Calculations on D03 Fe3Ga with PBE+D3 yield a rigidity modulus μ of the isotropic aggregate of 70.6 GPa and an isotropic Young's modulus of 189 GPa.
With r2SCAN, we obtain for trigonal Na2PdC2 (sodium palladium carbide) (P-3m1, no. 164) (at 300 K) a median mean free path of heat carriers of 18 nm and a median lifetime of heat-carrying phonons of 3.7 ps.
Calculations on Li3MnRuO6 (C2) with r²SCAN + spin-orbit coupling yield an orbital magnetic moment of manganese with spins along [104] of -0.013 μB, an orbital magnetic moment of ruthenium with spins along [104] of -0.015 μB, a Mn orbital magnetic moment (spin quantization axis along b) of -0.013 μB and a Ru orbital magnetic moment (spin quantization axis along b) of -0.011 μB.
Calculations on a-Si68H13N12B7 (density 2.071 g/cm³) with r2SCAN (remark: a learned potential made the glass) yield a zero-frequency dielectric constant of 14.149.
With r2SCAN, we obtain for rhombohedral Sc4NiAu2Zn intermetallic (R-3m, no. 166) an electric field gradient (EFG) Vzz at gold nuclei of 1.56 ×10²¹ V/m² and a ηQ(Au) of 0.00.
With r²SCAN+rVV10, we obtain for orthorhombic Y3IrTe2 (yttrium iridium telluride) (Immm, no. 71) a calculated Eg^SOC of 0.00 eV.
With r²SCAN + spin-orbit coupling, we obtain for tetragonal MnPd9Ag2 intermetallic (P4/mmm, no. 123) a MAE per unit volume of -0.16 MJ/m³.
Calculations on rhombohedral ordered Ca2Ge0.5Si0.5 (R-3m, no. 166) with HSE06 + spin-orbit coupling yield a Seebeck coefficient S (undoped, DOS scattering, 600 K) of -798 μV K⁻¹ and a Seebeck coefficient S (undoped, DOS scattering, 900 K) of -526 μV K⁻¹.
With r2SCAN, we obtain for a-Sb47Se29Te24 (remark: a learned potential made the glass) a zero-frequency dielectric constant of 35.343.
With r²SCAN with HSE06 band edges, we obtain for Ti on Al's site in TlAlSiO4 (Pnma) (in the growth that favours it most) (remark: further charges may be stable) an E_form (EF at midgap) of -0.49 eV.
With r2SCAN, we obtain for the 193Ir Mössbauer parameters of monoclinic Sr3Fe2IrO9 (strontium iron iridium oxide) (C2/m, no. 12) a quadrupole splitting (QS) at the Ir site of 0.78 mm/s, an electric field gradient (EFG) Vzz at iridium nuclei of 4.77 ×10²¹ V/m² and a ηQ(Ir) of 0.64.
Calculations on the 197Au Mössbauer parameters of trigonal Au2ZnGa2 intermetallic (P-3m1, no. 164) with r2SCAN yield a quadrupole splitting (QS) at the Au site of 0.46 mm/s, an electric field gradient (EFG) Vzz at gold nuclei of 4.32 ×10²¹ V/m² and a ηQ(Au) of 0.00.
With r2SCAN, we obtain for rock-salt neptunium nitride a calculated Eg of 0.0 eV. Measurements on it find a band gap of 0 eV (NaCl type, metallic, no gap).
With r²SCAN with HSE06 band edges, we obtain for a Pb dopant on a Bi site in monoclinic Ba2BiO6Sb (in the growth that favours it most) an energy of formation for net charge +1 with the electron chemical potential at the VBM of -0.96 eV, an energy of formation for net charge 0 with the electron chemical potential at the VBM of 0.13 eV and an energy of formation for net charge -1 with the electron chemical potential at the VBM of 0.98 eV.
Calculations on interstitial Si in baddeleyite-type hafnia (in the growth that favours it most) with r²SCAN with HSE06 band edges yield an E_form (EF at midgap) of 1.41 eV.
With r²SCAN with HSE06 band edges, we obtain for a Nb dopant on a Hf site in orthorhombic RbHfF5 (rubidium hafnium fluoride) (Cmce, no. 64) (in the growth that favours it most) an energy of formation for net charge +1 with the electron chemical potential at the VBM of -5.12 eV, an energy of formation for net charge 0 with the electron chemical potential at the VBM of 0.41 eV and an energy of formation for net charge -1 with the electron chemical potential at the VBM of 7.74 eV.
Calculations on triclinic C32H32N2O4S4 (P-1, no. 2) with r²SCAN+rVV10 shifted to the HSE06 gap yield a 589 nm absorption coefficient due to k-conserving transitions of 21 per μm.
With r2SCAN, we obtain for rhombohedral NaSr3IrO6 (sodium strontium iridium oxide) (R-3c, no. 167) an electric field gradient (EFG) Vzz at iridium nuclei of 23.6 ×10²¹ V/m², a ηQ(Ir) of 0.13, a magnitude of e²qQ/h at the Ir site of 465 MHz and a highest zero-field quadrupole resonance frequency of the Ir nuclei of 233 MHz.
With revTPSS, we obtain for monoclinic ClInS4Sb2 (C2/m, no. 12) a unit-cell parameter a of 20.192 Å, a b of 3.851 Å, a lattice constant c of 11.718 Å and a beta of 119.36 degrees. When it is measured, a = 19.877, b = 3.852, c = 11.484 Å (293 K, X-ray diffraction, on the paper's own axes).
Calculations on orthorhombic Y11Ni4In9 intermetallic (Cmmm, no. 65) with r2SCAN yield a universal anisotropy factor AU of 0.22.
Calculations on monoclinic HoVO3 (holmium vanadium oxide) (P2_1/c, no. 14) with r²SCAN+U yield a 5d-projected electron count per Ho site in the occupied bands of 1.2, an occupied Ho 5d band centre relative to the VBM of -4.79 eV, a 3d-projected electron count per V site in the occupied bands of 3.1, an occupied V 3d band centre relative to the VBM of -2.47 eV, a 2p-projected electron count per O site in the occupied bands of 5.0 and an occupied O 2p band centre relative to the VBM of -4.23 eV.
Calculations on orthorhombic SrRhCu3 intermetallic (Cmcm, no. 63) with r²SCAN + spin-orbit coupling yield a rhodium orbital moment m_orb for S ∥ a of 0.043 μB and a Rh orbital magnetic moment (spin quantization axis along b) of 0.045 μB.
Calculations on EuIrAgH6 (F-43m) with r²SCAN+U yield a Curie temperature of 5.1 K, a TMF of 6.3 K, a Curie-Weiss temperature θCW of 6.3 K, a bandwidth of spin-wave excitations of 0.62 meV, a Dsw of 2.2 meV Å² and an exchange stiffness of 0.06 pJ/m.
With r2SCAN, we obtain for orthorhombic Zr8Co2IrCu intermetallic (C222, no. 21) an electric field gradient (EFG) Vzz at iridium nuclei of -23.1 ×10²¹ V/m², a ηQ(Ir) of 0.50, a magnitude of e²qQ/h at the Ir site of 455 MHz, a highest zero-field quadrupole resonance frequency of the Ir nuclei of 237 MHz and a ηQ(Cu) of 0.01.
Calculations on monoclinic Cs8Au3I4 (cesium gold iodide) (C2/m, no. 12) with r²SCAN+rVV10 shifted to the HSE06 gap yield a calculated absorption onset energy minus bandgap of 0.13 eV and an ideal solar cell efficiency η (thickness L = 0.5 μm, direct absorption) of 9.9 %.
With r2SCAN, we obtain for the 193Ir Mössbauer spectrum of IrPtB (Fdd2) a quadrupole splitting (QS) at the Ir site of -2.02 mm/s, an electric field gradient (EFG) Vzz at iridium nuclei of -11.9 ×10²¹ V/m² and a ηQ(Ir) of 0.81.
With r2SCAN, we obtain for the 189Os Mössbauer spectrum of CsOs(PO4)2 (P-3) a nuclear quadrupole coupling constant of osmium of -2.10 mm/s, an electric field gradient (EFG) Vzz at osmium nuclei of -2.95 ×10²¹ V/m² and a ηQ(Os) of 0.45.
With r²SCAN with HSE06 band edges, we obtain for interstitial Ga in K2LiGaF6 (Fm-3m) (in the growth that favours it most) (remark: further charges may be stable) an energy of formation for net charge +1 with the electron chemical potential at the VBM of -0.99 eV, an energy of formation for net charge 0 with the electron chemical potential at the VBM of 6.00 eV and an energy of formation for net charge -1 with the electron chemical potential at the VBM of 12.83 eV.
With r²SCAN+rVV10, we obtain for K6OBr3 (R-3c) a mean Bader atomic volume of potassium of 24.3 Å^3, a mean Bader atomic volume of oxygen of 20.0 Å^3 and a mean Bader atomic volume of bromine of 49.1 Å^3.
Calculations on tetragonal PdIn6 intermetallic (P4/mmm, no. 123) with r2SCAN yield an E_above_hull of 73 meV atom⁻¹.
Calculations on trigonal MgInAlF6 (magnesium indium aluminum fluoride) (P312, no. 149) with r2SCAN yield a √⟨u_c²⟩ of F at 298 K of 0.143 Å and a F RMS displacement ⊥ c at 298 K of 0.123 Å.
With B3LYP, we obtain for rock-salt niobium monocarbide (Fm-3m, no. 225) a volume of 11 Å³/atom. As measured, it has a volume of 11.16 Å³/atom (diffraction).